formula & symmetry & case & functional & remark & result & lab value \\
\hline
rhombohedral CuHFCl & R3m & Pb substitutional on Cu (Pb_Cu), (0001) biaxial strain ε∥ = -1% (ordered-cell indexing), 1 of 8 sublattice sites & PBE+D3 & doubtful: the moment doesn't fit the electron count, so bands are partly filled on this k-mesh & M_tot per cell 0.778 Bohr magnetons; maximum site-projected spin moment 0.622 Bohr magnetons & - \\
(110)-oriented tetragonal CsKF2 surface & P4/mmm & 8.6-Å-thick slab & PBEsol & - & calculated smallest direct gap 4.477 eV & - \\
rhombohedral Ga6P5As & R3 & Al substitutional on Ga (Al_Ga) (site 3 of 4), 1 of 12 replaced & PBE & - & substitution energy -0.41 eV & - \\
NiFe & - & (001) slab, film thickness ~9 Å, {110}-oriented with respect to the parent cubic axes, Ru in place of the outermost Fe & PBE & - & mean nearest-neighbour distance 2.459 Å; geometric thickness (center to center of the outermost atoms) 7.415 Å; substituent–host nearest-neighbor distance in the film 2.459 Å & - \\
hcp Cd & P63/mmc & Au substituting for Cd, 1 in 36 & PET-MAD-S 1.6 (machine-learned potential) & - & substitution energy -0.41 eV & - \\
LaPtGa & P-62m & - & PBEsol & - & heat of formation -1.02 eV atom⁻¹ & - \\
WMoTe3S & - & 2D slab & HSEsol & - & calculated band-gap energy 1.63 eV & - \\
Sb2POCl & P4/nmm & (100) surface, 7.8 Å film & PBE & doubtful: it includes the strain energy of another functional's geometry & γ_surf 0.08 J m⁻² & - \\
orthorhombic Li3Mg3Ag2 & Amm2 & In substitutional on Li (In_Li) (site 1 of 2), 1 of 12 replaced & PET-OMat-S (machine-learned potential) & - & substitution energy -0.32 eV & - \\
(110)-oriented tetragonal Mn2FeNi surface & P4/mmm & 8.0-Å-thick slab & PBEsol & doubtful & mean nearest-neighbour distance 2.374 Å; film thickness (nucleus to nucleus) 6.264 Å; minimum interatomic distance 2.284 Å & - \\
trigonal Ga6P5N & P31m & - & r2SCAN & - & calculated band-gap energy 1.06 eV & - \\
PdPtSn8 & C222 & - & PBE & doubtful: it includes the strain energy of another functional's geometry & alloy formation enthalpy from the Ccce parent compounds PtSn4 and PdSn4 1.01 meV/atom & - \\
α-tin monoxide & P4/nmm & 2D slab, 3L & optB88-vdW & - & calculated smallest direct gap 1.924 eV & bulk SnO (P4/nmm): smallest direct gap = 2.27 eV \\
(110)-oriented zinc-blende aluminum arsenide surface & F-43m & 16.1-Å-thick slab & revPBE+D3(BJ) & - & EA 4.30 eV & AlAs (zincblende, F-43m): electron affinity = 3.5 eV (298 K) \\
(100)-oriented monoclinic PbSnS2 surface & C2/m & 8.2-Å-thick slab & PET-OMat-S (machine-learned potential) & - & γ_surf 0.17 J m⁻² & - \\
rhombohedral TiWC2 & R-3m & Cl substitutional on C (Cl_C), 1 of 26 replaced & RPBE & doubtful: it includes the strain energy of another functional's geometry & substitution energy 1.98 eV & - \\
hexagonal tungsten sulfoselenide & P-6m2 & As substitutional on S (As_S) (site 1 of 2), 1 of 12 replaced & PBE & doubtful: it includes the strain energy of another functional's geometry & substitution energy 2.07 eV & - \\
(100)-oriented orthorhombic Cs2Se3 surface & Cmc21 & 16.2-Å-thick slab & PW91 & - & IP 4.45 eV & - \\
(001)-oriented monoclinic KSbS2 surface & C2/c & 5.9-Å-thick slab & HSE06@PBE & - & calculated smallest direct gap 2.203 eV & bulk KSbS2 (C2/c): band gap = 1.67 eV (polycrystal, 300 K, database entry flagged as not calculated) \\
MgBrI & - & Te substituting for I in a sheet, 1 in 12 & PBEsol & - & workfunction 5.56 eV & - \\
trigonal Mg3SSe2 & P3m1 & - & PBEsol & - & heat of formation -1.28 eV atom⁻¹ & - \\
rhombohedral sodium niobate & R3c & Mo substitutional on Nb (Mo_Nb), 1 of 6 replaced & PBE & doubtful: the moment doesn't fit the electron count, so bands are partly filled on this k-mesh & calculated width of the largest electronic gap close to EF 1.713 eV; calculated E_LUMO − E_HOMO 0.000 eV & undoped NaNbO3 (Pbcm): band gap = 3.4 eV (photoconductivity) \\
(110)-oriented rock-salt zirconium nitride surface & - & 11.3-Å-thick slab & PBEsol & - & DOS within ~0.2 eV of EF 0.398 states/eV per atom & - \\
FeCo2Ni & P4/mmm & Cu substituting for Fe, 25% Cu & LDA & - & DOS within ~0.4 eV of EF 1.098 states/eV per atom; degree of spin polarisation around EF -51.52 %; M_tot per cell 22.67 Bohr magnetons; maximum site-projected spin moment 2.524 Bohr magnetons & - \\